r2SCAN+rVV10 predicts that (Cl3)(AsF6) [P2/c] has a volume of 16.3 A^3/atom. Experiment gives (Cl3)(AsF6) (P21/c) a volume of 17.96 Å³/atom (130 K, diffraction).
DFT-r2SCAN gives VLi3S4 [#31] a calculated density of 2.01 g/cm^3, an E_hull (compound itself excluded from the hull) of 11 meV/atom and an energy of cohesion of 3.90 eV/atom.
r2SCANh gives BiAcRa2O6 [#87] an enthalpy of formation of -2.49 eV/atom.
DFT-r2SCAN predicts that MoCaSr2O6 [#59] has a calculated density of 4.76 g/cm^3, an E_hull (compound itself excluded from the hull) of 63 meV/atom and an energy of cohesion of 5.70 eV/atom.
DFT-r2SCAN gives MoWGdB6 [#51] a modulus of rigidity of 186 GPa and an E of 446 GPa.
DFT-r2SCAN gives ZnRbSb [#194] a net magnetization of 0.00 μB/atom.
DFT-r2SCAN predicts that elpasolite TiNaK2F6 has an enthalpy of formation of -3.35 eV/atom.
DFT-r2SCAN predicts that FeReO5 [P4/n] has a net magnetization of 0.00 μB/atom.
r2SCAN+rVV10 gives Au3TlSe2 [#166] an enthalpy of formation of -0.11 eV/atom.
DFT-r2SCAN predicts that AgPtCs [#123] has a maximum on-site magnetic moment of 0.20 μB, a net magnetization of 0.03 T, a magnitude of the spin polarisation of the Fermi-level density of states of 66 % and a ferromagnetic stabilization energy relative to the lowest competing magnetic order of 1.2 meV per magnetic atom.
r2SCAN+rVV10 gives SrSiO2Se [Cm] a net magnetization of 0.00 μB/atom.
DFT-r2SCAN predicts that TlAuSe2 [Pmmm] has a calculated density of 8.10 g/cm^3, an E_hull (compound itself excluded from the hull) of 33 meV/atom, an energy of cohesion of 2.88 eV/atom and a density of states at the Fermi level of 0.11 per eV per atom.
DFT-PBE gives InKIBr [#123] a calculated density of 3.62 g/cm^3, an E_hull (compound itself excluded from the hull) of 22 meV/atom and an energy of cohesion of 2.57 eV/atom.
DFT-r2SCAN predicts that AuLiF4 [#84] has a net magnetization of 0.00 μB/atom.
DFT-r2SCAN gives Pd2NaH2 [#191] a H s component of N(EF) of 0.028 per eV per atom of any kind.
rev-vdW-DF2 gives As2TeSe2 [#5] a volume of 27.2 A^3/atom.